At the DFT (r2SCAN) level, Al1 B1 Ga4 Ir4 (C2/m) shows a mean atomic volume of 14.5 Å³ per atom.

At the hybrid DFT (HSE06) level, Al3 Ga1 N8 Sc4 (R3m) shows a mean atomic volume of 9.9 Å³ per atom.

Experimentally, SeOF2 (Pca21) at ambient pressure has a volume of 16.44 Å³/atom (diffraction). According to vdW-DF3-opt1, SeOF$_{2}$ (seleninyl difluoride) (P2$_{1}$/m) (under 4 GPa) has a mean atomic volume of 12.9 Å³ per atom.

According to PET-MAD-S 1.6 (machine-learned potential), Be1 Te2 Zn1 (I$\bar{4}$2d) has a mean atomic volume of 25.5 Å³ per atom.